Calculated properties

YGa3N4 (Pmm2) / HSE / lowest ω$_{opt}$(Γ) (< 0 if imaginary): 115.4 1/cm
Al$_2$PAs (P$\bar{4}$m2), +2.4% uniaxial strain along [001] / HSE / computed bandgap energy: 1.83 eV
Pb$_4$SnS$_4$Se (R$\bar{3}$m), +2% biaxial strain in the (0001) plane / HSE / computed minimum direct band gap: 0.650 eV / E$_{strain}$: 5.469 meV/atom / mean in-plane stress σ$_∥$ (positive = tensile): 1.614 GPa
CdI2-type silicon(IV) sulfide (P$\bar{3}$m1) / CAM-B3LYP / computed minimum direct band gap: 5.803 eV
YCu$_3$Ge (P4mm) / r²SCAN / ρλ product along [001]: 10.56 10⁻¹⁶ Ω m²
RuSF (P3m1) / r2SCAN-L / net magnetic moment μ: 0.25 μB per atom
Ir$_2$NiAg$_2$ (R$\bar{3}$m) / r²SCAN (remark: without LO-TO splitting) / maximum zone-center phonon frequency (no LO-TO splitting): 228 1/cm
Au$_5$In (P$\bar{6}$2m) / GGA-PBEsol / intrinsic resistivity at 300 K: 7.6 μΩ cm
2H-SiC (P63mc), +1.5% shear strain between [1-100] and [0001] / PET-OMAD-S (machine-learned potential) / orientation-averaged phonon thermal conductivity at 300 K: 479.2 W/(m·K) / basal-plane (⊥ c) lattice thermal conductivity at T = 300 K: 509.7 W/(m·K) / κ$_L$,c(300 K): 418.2 W/(m·K) / lattice thermal conductivity (κ$_{xx}$ + κ$_{yy}$ + κ$_{zz}$)/3 at 300 K with one isotope per element: 539.7 W/(m·K); vs expt.: unstrained SiC (4H, P63mc): thermal conductivity 345 W/(m K) (single crystal, along c, 300 K, semi-insulating); unstrained SiC (phase not stated): thermal conductivity 4.9 W/(cm K) (approximate); unstrained SiC (α, P63mc): thermal conductivity 490 W/(m K) (in the basal plane)
Sr2Ag2PAs (P-6m2), at 3 GPa / TM / volume per atom: 22.3 A^3/atom
CuSiSO$_2$ (Pmc2$_1$), at 4 GPa / r2SCAN+D3(BJ) / a: 2.902 Å / unit-cell edge length c: 7.662 Å / mass density: 3.999 g/cc / average nearest-neighbor distance: 1.797 Å / shortest center-to-vertex distance in the O coordination polyhedron: 1.595 Å / distance from O to its farthest first-shell neighbor: 1.659 Å
SnSiGe$_2$ (Pm), +2% uniaxial strain along [010], other dimensions held / GGA-PBEsol / DOS within ~0.2 eV of E$_F$: 0.051 states/eV per atom / E$_{strain}$: 3.452 meV/atom / uniaxial stress σ (positive in tension): 2.207 GPa
TiMo$_3$N$_4$ (P$\bar{3}$m1) / GGA-PBEsol / intrinsic resistivity at 300 K: 25.7 μΩ cm
Mg$_4$CdTe$_5$ (I$\bar{4}$m2) / r²SCAN / ΔH$_f$: -0.96 eV/atom
CdZn$_2$HgSeTe$_3$ (Cm), +2% biaxial strain in the (001) plane, other dimensions held / r²SCAN / lowest ω$_{opt}$(Γ) (< 0 if imaginary): 23.31 1/cm
Ta$_2$Nb$_5$ (I4/mmm) / PET-OMAD-S (machine-learned potential) / bulk modulus: 155 GPa
Li2ZnScInSe4S (Cm) / GGA-PBEsol / ΔH$_f$: -1.05 eV/atom
PbHg3Te4 (P-43m) / PET-MAD-S 1.6 (machine-learned potential) / ΔH$_f$: -0.21 eV/atom
ScGaAl$_2$N$_4$ (Cm), -2% uniaxial strain along [001] / GGA-PBEsol / E$_{strain}$: 3.085 meV/atom / uniaxial stress σ (positive in tension): -4.070 GPa
InGa$_3$N$_4$ (R3m), +0.75% shear strain between [1-100] and [11-20] / HSE / computed minimum direct band gap: 1.735 eV / E$_{strain}$: 0.233 meV/atom / shear stress τ: 0.800 GPa; vs expt.: InGa3N4 (alloy, P63mc): band gap 2.55 eV (film, 105 nm, 295 K, optical transmission)
PtCdAgZn (P4mm) / vdW-DF3-opt2 / DOS within ~0.2 eV of E$_F$: 0.316 states/eV per atom
RbScS$_2$ (P6$_3$/mmc) / DD-RSH-CAM+SOC / computed bandgap energy: 3.52 eV
Fe$_4$Pd$_5$ (I4/mmm) / GGA-PBEsol (remark: without LO-TO splitting) / maximum zone-center phonon frequency (no LO-TO splitting): 240 1/cm
In$_4$GaN$_5$ (R$\bar{3}$m) / GGA-PBEsol / ΔH$_f$: 0.14 eV/atom
ZrNbVN$_3$ (P6$_3$22) / DFT-LDA / volume per atom: 10.3 A^3/atom
Rb$_2$HfBr$_4$I$_2$ (C2/m), +1.2% uniaxial strain along [010] / N12 / average ε$_∞$: 3.436 / long-wavelength index of refraction (isotropic average): 1.854
ScMnAsO (P4/nmm), +0.5% biaxial strain in the (001) plane / CHGNet 0.3.0 (machine-learned potential) (remark: without LO-TO splitting) / maximum zone-center phonon frequency (no LO-TO splitting): 472 1/cm
Ag$_2$GeS$_3$ (Cc) / HSE / computed bandgap energy: 1.58 eV; vs expt.: Ag2GeS3 (Cmc21): band gap 2.04 eV (powder, UV-vis diffuse reflectance)
Rb2KInI2Br2 (P2/m) / r²SCAN (remark: doubtful) / harmonic mean of the directional hole effective masses: 1.421 m_e
Ba$_2$CdTeO$_6$ (R$\bar{3}$), +3.6% biaxial strain in the (0001) plane, other dimensions held / DD-RSH-CAM / computed minimum direct band gap: 3.706 eV; vs expt.: unstrained Ba2CdTeO6 (I4/m): band gap 3.3 eV (powder, diffuse reflectance)
HfZrZnGa (I$\bar{4}$m2) / r²SCAN (remark: without LO-TO splitting) / maximum zone-center phonon frequency (no LO-TO splitting): 207 1/cm
Cs$_2$KMoBrF$_5$ (I4mm), +3% biaxial strain in the (001) plane / GGA-PBEsol / maximum atom-resolved spin moment: 1.867 μB / E$_{strain}$: 5.310 meV/atom / mean in-plane stress σ$_∥$ (positive = tensile): 1.166 GPa